Benchmark for C24H10F24N10Rh2 (P-1)

Volume: calculated: SevenNet-l3i5+D3(BJ) (machine-learned potential) 12.41 Å³/atom; rVV10 12.04 Å³/atom | measured: 12.58 Å³/atom (100 K, diffraction)